Experimentally, BeAl2O4 (Pnma) has a = 9.415 Å (X-ray diffraction, on the paper's own axes). Calculations on BeAl2O4 (beryllium aluminium oxide) (space group Pnma) with MS2 yield a lattice constant a of 9.395 Å, a lattice constant b of 5.468 Å and a lattice constant c of 4.418 Å. Calculations on rutile MnF2 (space group P42/mnm) with DFT-PBE (remark: the highest of several in any direction) yield a LO phonon at Γ of 450 cm⁻¹. In experiments on Sb2Te3 (R-3m), the bulk modulus is 44.8 GPa (single crystal). With BEEF-vdW, Reuss's bound, as under hydrostatic pressure, we obtain for rhombohedral diantimony tritelluride (space group R-3m) a bulk modulus of 5 GPa. When Al2Ca3Si3O12 (Ia-3d) is measured, the volume is 10.38 Å³/atom (diffraction). Calculations on grossular garnet Al2Ca3Si3O12 with AM05 yield a volume of 10.4 Å³ per atom. With DFT-PBEsol, we obtain for pyrochlore neodymium zirconium oxide (remark: the highest of several) a LO phonon at Γ of 656 cm⁻¹. Experiment gives NiCeC2 (Amm2) a = 3.875, b = 4.548, c = 6.16 Å (orthorhombic NiCeC2-type, 300 K, Amm2 setting, powder XRD, on the paper's own axes). With BLYP, we obtain for NiCeC2 (space group Amm2) a lattice constant a of 3.940 Å, a lattice constant b of 4.585 Å and a lattice constant c of 6.163 Å. In experiments on TiNiSn (F-43m), a = 5.93 Å (half-Heusler, powder). With r²SCAN+D4, we obtain for half-Heusler titanium nickel stannide a lattice constant a of 5.890 Å. Calculations on FeBaF4 (space group Cmc2_1) (on the r2SCAN+rVV10 structure) with DFT-HSE06 (remark: on the structure from r²SCAN+rVV10) yield an electronic permittivity of 2.40. As measured, SrMg3SiN4 (I41/a) has a = 11.495, c = 13.512 Å (293 K, diffraction). With vdW-DF3-opt2, we obtain for SrMg3SiN4 (space group I41/a) a lattice constant a of 11.545 Å and a lattice constant c of 13.541 Å. Experimentally, ScAg (Pm-3m) has a volume of 19.86 Å³/atom (diffraction). Calculations on B2 ScAg (space group Pm-3m) with DFT-r2SCAN yield a volume of 19.9 Å³ per atom. As measured, LiTi2O4 (Fd-3m) has a = 8.403 Å (normal spinel, powder x-ray diffraction). Calculations on spinel LiTi2O4 (space group Fd-3m) with optB88-vdW yield a lattice constant a of 8.408 Å. Experiment gives GdRh (Pm-3m) a = 3.442 Å (CsCl type). Calculations on GdRh (space group Pm-3m) with DFT-PBE yield a lattice constant a of 3.463 Å. With DFT-PBE, we obtain for C14 HfAl2 (space group P63/mmc) a volume of 17.3 Å³ per atom. When CuInO2 (R-3m) is measured, a = 3.292, c = 17.388 Å (delafossite). With RPBE, we obtain for delafossite copper indium oxide (space group R-3m) a lattice constant a of 3.395 Å and a lattice constant c of 17.639 Å. With r²SCANh, we obtain for Bi3O4Cl (space group C2/c) a lattice constant a of 19.423 Å, a lattice constant b of 5.675 Å, a lattice constant c of 5.720 Å and a cell angle β of 105.24 degrees. As measured, CdSiP2 (I-42d) has a Debye temperature of 282 K (chalcopyrite). Calculations on chalcopyrite cadmium silicon diphosphide with revPBE yield a longitudinal speed of sound of 5.66 km/s, a transverse speed of sound of 3.18 km/s and a Debye temperature of 373 K.